Computed values

Compound; Symmetry; Functional; Remark; E_f [eV/atom]; measured
AuRb2Cs3SbP; No. 160; DFT-PBEsol; -; -0.40; -
Co2Pd3RuSi3; No. 38; DFT-PBEsol; -; -0.51; -
Zr6TaSc; No. 187; DFT-r2SCAN; -; 0.06; -
Cs2ThCl6; Fm-3m; DFT-PBEsol; -; -2.20; Cs2ThCl6 (P-3m1): formation enthalpy = -2128 kJ/mol (298 K, solution calorimetry in hydrochloric acid)
Lu3TiO; Pm-3m; DFT-PBEsol; -; -1.05; -
BaMg5Au2; Immm; MACE-MPA-0 (machine-learned potential); -; -0.44; -
Be4KAs3; No. 123; BEEF-vdW; -; -0.22; -
CrCu2Cs2Te4; No. 12; r2SCAN+rVV10; doubtful: it includes the strain energy of another functional's geometry; -0.64; -
TlSbSe; No. 8; DFT (LDA); doubtful: it includes the strain energy of another functional's geometry; -0.09; -
AlGaSe2; No. 140; PET-MAD-S 1.6 (machine-learned potential); -; -0.67; -
GaSr2SiP; No. 11; DFT-r2SCAN; -; -0.77; -
Lu4CTe3; Cmmm; DFT-PBEsol; -; -1.00; -
Pd6LaAs; No. 123; DFT-r2SCAN; -; -0.47; -
PtSnSSe3; No. 6; optB88-vdW; doubtful: it includes the strain energy of another functional's geometry; -0.40; -
HgPdY; No. 189; DFT-PBEsol; -; -0.77; -
SnPb2STeSe; No. 8; rVV10; doubtful: it includes the strain energy of another functional's geometry; -0.47; -